Calculated properties

Formula  Symmetry  Theory  Volume [Å³/atom]  experimental value
Al5Mo  P6_322  LDA  15  volume = 15.43 Å³/atom (diffraction)
Co4La2B2SiGe  Amm2  PET-OMat-S (machine-learned potential)  15  -